Calculated properties

HSE06 hybrid DFT predicts that BeAg2GeTe4 (space group I-42m) (remark: doubtful) has a computed band gap of 0.25 eV. r2SCAN meta-GGA gives Bi2Pt2Pd (space group R-3m, #166) (+2% biaxial strain in (0001), no Poisson relaxation) (remark: without LO-TO splitting) a top optical phonon of 148 cm-1. r2SCAN meta-GGA gives Rb2HgGeSe4 (space group I-4) a hole mass (harmonic mean over directions) of 0.775 m_e. optPBE-vdW gives SrSbBiO6 (space group P312, #149) a hole mass (harmonic mean over directions) of 3.796 m_e, a shear modulus (Hill average) of 39.61 GPa, a Young's modulus (Hill average) of 102.4 GPa, an elastic constant C11 of 182.9 GPa and an elastic constant C12 of 90.25 GPa. DFT (PBEsol) predicts that LaSr2NaSe4 (space group P2/m, #10) has a computed smallest direct gap of 1.405 eV. optB88-vdW gives ZnSiN2 (space group R-3m, #166) (+1.5% [0001] uniaxial strain, lateral dimensions fixed) a computed band gap of 2.41 eV. DFT (PBEsol) predicts that Cd2Mg4TeSe5 (space group P1, #1) (uniaxially strained by +2% along [001]) (remark: without LO-TO splitting) has a top optical phonon of 289 cm-1. SevenNet-0 (machine-learned potential) gives BiBaO2I (space group I4mm, #107) a volume of 25.6 Å³/atom. In experiments on BiBaO2I (Cmcm), the volume is 24.69 Å³/atom (diffraction).